## SiC (Imm2)
PET-OMAD-S (machine-learned potential) results
V/N: 11.2 Å^3/atom
lab value: SiC (R3m): volume 10.33 Å³/atom (diffraction)